First-principles data

Crystal  Space group  Case  Theory  Remark  Result  experimental value
yellow indium(III) iodide  -  -1.5% biaxial strain in the (001) plane  HSE06@PBE  -  calculated lowest direct band-gap energy E_dir 3.005 eV  -
RuNi2Si6  I4/mmm  -  PET-OMat-S (machine-learned potential)  -  second-order elastic constant C44 47.90 GPa; νH 0.392; longitudinal sound velocity vl (polycrystalline) 6.292 km s⁻¹; transverse acoustic velocity vT in polycrystalline form 2.654 km s⁻¹; Debye temperature from elastic constants 371.2 K  -
platinum silicide  Pnma  at 12 GPa  PET-MAD-S 1.6 (machine-learned potential)  -  atomic volume 14.2 Å^3/atom  PtSi (Pnma) at ambient pressure: volume 14.79 Å³/atom (diffraction)
Sn2Se3Te  -  ultrathin sheet, on the lattice of W2Se3Te  rSCAN  -  calculated electronic band gap 0.00 eV  -
MgCuO2  P-6m2  -  WC  -  average DOS within approximately ±0.2 eV of the Fermi level 0.462 states/eV per atom; average Fermi velocity 2.900 10⁵ m/s  -
Cs3YbF6  Fm-3m  -  SevenNet-0 (machine-learned potential)  -  lowest optical phonon frequency at Γ (imaginary shown as negative) -45.14 cm^-1  -
TiNi4Al  F-43m  -1.6% biaxial strain in the (001) plane  CHGNet 0.3.0 (machine-learned potential)  -  atomic volume 12.1 Å^3/atom  -
Cs2MnSnTe4  Fddd  +3.6% uniaxial strain along [010]  BLYP  -  reciprocal of the direction-averaged inverse hole effective mass 0.303 m_0; maximum atom-resolved spin moment 4.568 μB; ΔE vs. the undeformed cell 2.025 meV atom⁻¹; σ_uniaxial (tensile > 0) 0.379 GPa  -
galena (PbS)  Fm-3m  -  DFT-PBE  -  G_VRH 30.32 GPa; Hill Young's modulus EH 76.39 GPa; second-order elastic constant C11 125.5 GPa; second-order elastic constant C12 16.77 GPa; second-order elastic constant C44 20.06 GPa  shear modulus 31.9 GPa (galena, 298 K, Voigt-Reuss-Hill average), Young's modulus 71.5 GPa (galena), C11 127 GPa (rock salt, 300 K), C12 29.8 GPa (galena, single crystal, 298 K), C44 23 GPa (300 K)
PbHgSe2  -  ultrathin sheet, +1.5% biaxial strain in its plane  DFT-PBEsol  without LO-TO splitting  highest optical phonon frequency at Γ 159 cm^-1  -
Ni2GeSi  P21/m  -  DFT-r2SCAN  doubtful: it includes the strain energy of another functional's geometry  heat of formation -0.37 eV per atom  -
O1-NiO2  P-3m1  -  PBE+D3(BJ)  doubtful  direction-averaged optical dielectric constant 13.00  -
aluminum antimonide  R-3m  at 4 GPa  rSCAN  -  atomic volume 21.4 Å^3/atom  AlSb (F-43m) at ambient pressure: volume 28.86 Å³/atom (diffraction)
Hg2TeS  R-3m  on the lattice of Pb2TeS  DFT-PBE  -  average DOS within approximately ±0.2 eV of the Fermi level 0.693 states/eV per atom; average Fermi velocity 4.140 10⁵ m/s; second-order elastic constant C11 16.94 GPa; second-order elastic constant C12 17.48 GPa; second-order elastic constant C13 7.47 GPa; second-order elastic constant C33 29.10 GPa  -
Sr3InMnO6  C2/c  -  PBE+U  -  net magnetic moment μ 0.36 μB/atom  -
silicon diselenide  I-42d  -  HSE06@PBE  -  calculated electronic band gap 3.18 eV  SiSe2 (phase not stated): band gap 2.4 eV